First-principles data

SnGeS2 (P4/mmm) | PBE | mean atomic volume: 23 A^3/atom
FeIrNi2 (Pmm2), at 12 GPa | PW91 | magnetization M: 0.9 Bohr magnetons per atom
Ge<sub>2</sub>As<sub>2</sub>S<sub>2</sub>Te<sub>3</sub> (Cm) | r2SCAN | E<sub>form</sub>: 0.0 eV atom⁻¹
Ba2ZrSnO6 (P4/mmm), +2.4% biaxial strain in the (110) plane | LAK | ΔE vs. the undeformed cell: 14.93 meV/atom | average in-plane normal stress (+ tensile, − compressive): 6.849 GPa
W4S5Se3 (Pm), Pm order with 54% unlike pairs | PBE+D3(BJ) | mean atomic volume: 18 A^3/atom
defect chalcopyrite CdGa2S4 (I-4) | PET-OMAD-S (machine-learned potential) | mean atomic volume: 22 A^3/atom [lab value: volume = 22.37 Å³/atom (diffraction)]
LaSnAlTiO<sub>6</sub> (F-43m), +2% uniaxial strain along [111] | PBE (remark: doubtful: the cell's symmetry or starting geometry may have kept it from a lower structure) | directional harmonic mean hole mass ⟨1/m<sub>h</sub>*⟩⁻¹: 0.890 mₑ | ΔE vs. the undeformed cell: 3.750 meV/atom | σ (uniaxial, tension positive): 5.440 GPa
ScGaO<sub>3</sub> (R32) | PBEsol | E<sub>form</sub>: -2.7 eV atom⁻¹
MgSnS<sub>2</sub> (P4/nmm), at 6 GPa | LDA | mean atomic volume: 19 A^3/atom
SnSi<sub>4</sub>C<sub>5</sub> (I-4m2) | PET-OMat-S (machine-learned potential) | bulk elastic modulus: 186 GPa
Ga6Te3Se2S, sheet | r2SCAN (remark: doubtful) | EA: 4.0 eV
MoSeTe (P-6m2) | rVV10 | bulk elastic modulus: 45 GPa
TiWN2 (P4/mmm) | r2SCAN (remark: doubtful: it includes the strain energy of another functional's geometry) | E<sub>form</sub>: -0.9 eV atom⁻¹
Na<sub>3</sub>SI (Pm-3m) | PET-MAD-S 1.6 (machine-learned potential) | polycrystalline shear modulus in the Voigt-Reuss-Hill approximation: 12.42 GPa | modulus of elasticity (Hill average): 30.72 GPa | Poisson's ratio from the Hill-averaged bulk and shear moduli: 0.237 | aggregate compressional wave velocity V<sub>P</sub>: 3.747 km s⁻¹ | speed of sound (shear waves, polycrystal): 2.200 km s⁻¹ | Debye temperature from elastic constants: 235.0 K
Th<sub>3</sub>Si<sub>2</sub> (P4/mbm) | r2SCAN+SOC | electronic DOS in a window of about ±0.2 eV centered on the Fermi energy: 0.772 states/eV per atom
HgZnSeTe (R3m) | MACE-MPA-0 (machine-learned potential) | mean atomic volume: 30 A^3/atom
HfTaNi<sub>6</sub> (P-6m2), +2% biaxial strain in the (11-20) plane, other dimensions held | PW91 | electronic DOS in a window of about ±0.2 eV centered on the Fermi energy: 0.469 states/eV per atom
NaNbSeS (P-6m2) | LDA (remark: doubtful) | directional harmonic mean hole mass ⟨1/m<sub>h</sub>*⟩⁻¹: 0.658 mₑ
MgZnO<sub>2</sub> (P3m1), +1% biaxial strain in the (0001) plane | GW (G0W0 from PBE) | calculated energy band gap: 3.7 eV [lab value: Mg0.5Zn0.5O (alloy): band gap = 4.5 eV (film)]
TiMoN (I-4m2), +0.8% biaxial strain in the (001) plane | r2SCAN | mean atomic volume: 12 A^3/atom
LaYGa<sub>2</sub>O<sub>6</sub> (I-42m) | r2SCAN+rVV10 | calculated E<sub>g</sub>^dir: 4.113 eV
ZrNbSi<sub>2</sub> (Pmc2<sub>1</sub>) | PBEsol | mean atomic volume: 16 A^3/atom
GaAlAsSb (R3m), +2% uniaxial strain along [0001] | PBEsol | a-axis lattice constant: 4.155 Å | lattice parameter c: 20.89 Å | density: 4.679 g/cm3 | mean nearest-neighbour distance: 2.522 Å | smallest first-neighbour distance of antimony: 2.599 Å | distance from Sb to its farthest first-shell neighbor: 2.703 Å
2H beta-GaSe | PET-OMat-S+D3(BJ) (machine-learned potential) | mean atomic volume: 25 A^3/atom [lab value: volume = 24.24 Å³/atom (diffraction)]